DFT results

[EAM (force field)] rhombohedral Ag5Al2 (space group R-3m): volume per atom = 16.8 Å^3/atom
[DFT-HSE06] orthorhombic LaGaO3: volume per atom = 11.8 Å^3/atom; vs experiment: volume 11.78 Å³/atom (diffraction)
[SevenNet-l3i5 (machine-learned potential)] tetragonal VW3Cr4 (space group P4/mmm): volume per atom = 13.2 Å^3/atom
[DFT-r2SCAN] orthorhombic Cd4MgHgZn2Te8 (space group Imm2): volume per atom = 33.3 Å^3/atom
[PET-OMAD-S+D3(BJ) (machine-learned potential)] Mg2CaZnO4 (space group Pmm2): volume per atom = 10.2 Å^3/atom
[DFT-r2SCAN] alpha-quartz GeO2 (space group P3121): volume per atom = 13.6 Å^3/atom; vs experiment: volume 13.54 Å³/atom (298 K, diffraction)
[DFT-PBEsol] hexagonal SrRh3Zn2 (space group P6/mmm): volume per atom = 17.0 Å^3/atom
[PET-OMat-S (machine-learned potential)] monoclinic SrTiO3 (space group P21/m): volume per atom = 16.8 Å^3/atom; vs experiment: SrTiO3 (Pm-3m): volume 11.91 Å³/atom (diffraction)
[DFT-PBEsol] orthorhombic Rb3Li2I5 (space group Immm): volume per atom = 36.9 Å^3/atom
[DFT-HSE06] rhombohedral Zr4SeS7 (space group R3m): volume per atom = 24.0 Å^3/atom
[r2SCAN+D3(BJ)] LaScI2Br2 (space group Pm): volume per atom = 33.7 Å^3/atom
[DFT-PBEsol] YScAgCu (space group P4mm): volume per atom = 19.6 Å^3/atom
[DFT-r2SCAN] orthorhombic BaPtIn2 (space group Cmcm): volume per atom = 27.1 Å^3/atom
[DFT-PBEsol] monoclinic Be2Ge2PAs3 (space group C2): volume per atom = 19.0 Å^3/atom
[DFT-PBEsol] monoclinic LaY5Sb6 (space group C2/m): volume per atom = 29.4 Å^3/atom
[r2SCAN+rVV10] orthorhombic Lu2Cr2CSi2 (space group Fmmm): volume per atom = 15.1 Å^3/atom
[DFT-PBEsol] ε-Ag3Sn: volume per atom = 18.2 Å^3/atom; vs experiment: volume 18.49 Å³/atom (diffraction)
[MACE-MPA-0 (machine-learned potential)] orthorhombic SrPd2As3P (space group Imm2): volume per atom = 22.9 Å^3/atom
[DFT-PBEsol] tetragonal YCu2P2 (space group P4/nmm): volume per atom = 15.2 Å^3/atom
[DFT-r2SCAN] orthorhombic TiWB2 (space group Pmc21): volume per atom = 10.3 Å^3/atom
[DFT-r2SCAN] LaNi2Al5 (space group Immm): volume per atom = 17.0 Å^3/atom
[MACE-MPA-0 (machine-learned potential)] triclinic KRb2Pb2Cl8 (space group P-1) (remark: doubtful): volume per atom = 48.6 Å^3/atom
[r2SCAN+D4] tetragonal AuAl (space group P4/nmm): volume per atom = 16.5 Å^3/atom
[DFT-r2SCAN] orthorhombic Al2SiO5 (space group Cmcm): volume per atom = 9.2 Å^3/atom; vs experiment: Al2SiO5 (P-1): volume 9.13 Å³/atom (diffraction)
[SevenNet-0 (machine-learned potential)] monoclinic Co3Ag2Al (space group C2/m): volume per atom = 13.4 Å^3/atom
[PET-MAD-S 1.6+D3(BJ) (machine-learned potential)] monoclinic Te2BiAsCl2 (space group Cm): volume per atom = 30.3 Å^3/atom
[DFT-r2SCAN] cubic LiTiIrSn (space group F-43m): volume per atom = 15.5 Å^3/atom
[PET-OMat-S+D3(BJ) (machine-learned potential)] monoclinic Cs2Ge3Te5 (space group C2/m): volume per atom = 37.5 Å^3/atom
[DFT-r2SCAN] triclinic Ga2Al3InN6 (space group P1): volume per atom = 11.5 Å^3/atom
[DFT-r2SCAN] tetragonal Ta2Ru3 (space group I4/mmm): volume per atom = 15.7 Å^3/atom
[DFT-PBEsol] tetragonal ZrTiPd (space group I4mm): volume per atom = 17.5 Å^3/atom
[DFT-PBEsol] tetragonal LiMn2Rh3 (space group P4/mmm): volume per atom = 12.7 Å^3/atom